DFT results

Crystal	Symmetry	Case	experiment	Method	Remark	Result
AuCuLiPSe₄	I-4	-	-	HSEsol	-	V/N 21.6 Å³/atom
BiCuLi₂	F-43m	-	-	PET-OMat-S (machine-learned potential)	-	formation energy per atom -0.27 eV/atom
Cs3RbBr4	Cmmm	+2% uniaxial strain along [001]	-	DFT (r2SCAN)	-	strain energy 0.583 meV per atom; axial stress under uniaxial loading (tensile positive) 0.201 GPa
NiTi₂	I4/mcm	-	-	DFT (LDA)	-	density of states within about 0.2 eV of the Fermi energy 1.427 states/eV per atom
MgO₆Sc₂Sn	R3	-	-	evGW0@r2SCAN	-	calculated lowest direct bandgap 6.218 eV
YNbO4	P2/c	+2.4% uniaxial strain along [100], other dimensions held	unstrained YNbO4 (C2/c): band gap = 4.4 eV (transmittance)	hybrid DFT (HSE06)	-	calculated lowest direct bandgap 5.410 eV; strain energy 6.879 meV per atom; axial stress under uniaxial loading (tensile positive) 7.478 GPa
Br₅ILi₂Te	Cm	uniaxially strained by +2% along [100]	-	optB88-vdW	-	lowest optical phonon frequency at Γ (imaginary shown as negative) 56.78 cm⁻¹
GeScTi	P4/nmm	-	-	r2SCAN+SOC	-	V/N 18.5 Å³/atom
HfNi₄Si₄Ta	Cmmm	-	-	MACE-MPA-0 (machine-learned potential)	-	bulk modulus 170 GPa
LiO₃V	Cm	-	-	r2SCAN+D3(BJ)-ATM	-	formation energy per atom -2.48 eV/atom
HfIn₂	P4/mmm	-	-	r2SCAN+D3(BJ)	-	V/N 23.0 Å³/atom
Sc3N2	P-3m1	-	-	DFT (PBEsol)	-	bulk modulus 129 GPa
CuGaPt₂	P4/mmm	-	-	DFT (r2SCAN)	-	density of states within about 0.2 eV of the Fermi energy 0.194 states/eV per atom; mean Fermi velocity ⟨v_F⟩ 6.079 10⁵ m/s; direction-averaged ω_p 4.212 eV; basal-plane Drude plasma energy ħω_p 3.770 eV; unscreened plasma frequency along c 4.979 eV; ρ_0λ averaged over transport directions 20.64 10⁻¹⁶ Ω m²
Al₄Rh₃Ru	Pmmm	-	-	TPSS	-	formation energy per atom -1.02 eV/atom
Al₂Cs₂P₂S	C2/m	-	-	hybrid DFT (HSE06)	-	cell parameter a 13.12 Å; b 3.978 Å; unit-cell edge length c 8.753 Å; density 3.498 g/cc; avg. NN distance r_NN 2.633 Å; β angle of the conventional unit cell 120.7 °
Ca4BiTe2Br	I4/mmm	at 0.5 GPa	-	DFT (PBEsol)	without LO-TO splitting	ω_max(Γ) 187 cm⁻¹